Computed values

Within DFT (PBEsol), Sn2CdZn3O8 (No. 6) (-3.6% strain along [001], no Poisson relaxation) is found to have a conduction-band effective mass of 0.17 m_0.

Within DFT-LDA, IrTaO4 (No. 31) is found to have a calculated band gap of 0.00 eV.

La2NF2Br (P-6m2) was studied in PET-MAD-S 1.6 (machine-learned potential), where its ΔE_f equals -3.07 eV per atom.

A 2D slab of hafnium(IV) oxide was studied in DFT (PBEsol), where its electron affinity χ equals 3.03 eV.

Within PET-OMat-S (machine-learned potential), AgNb3 (No. 221) is found to have a lowest zone-centre optic mode frequency (negative when imaginary) of 136.1 cm^-1.

Within DFT (PBEsol), antifluorite dimagnesium stannide (No. 225) is found to have a volume of 25.5 Å3/atom. As measured, it has a volume of 25.80 Å³/atom (diffraction).

Within DFT (PBEsol), alpha-PbO2-type tin(IV) oxide (No. 60) (uniaxial strain ε = -0.75% along [100]) (remark: without LO-TO splitting) is found to have a highest phonon wavenumber at q = 0 (without LO–TO splitting) of 715 cm^-1. Experiment gives unstrained SnO2 (P42/mnm) a highest zone-centre phonon of 781 cm⁻¹ (Raman).

SnGeSi (No. 156) (uniaxial strain ε = -1% along [11-20]) was studied in DFT (r2SCAN), where its DOS near E_F (about ±0.2 eV) equals 0.019 states/eV per atom, its energy relative to the unstrained structure equals 0.878 meV per atom and its tension-positive uniaxial stress equals -1.105 GPa.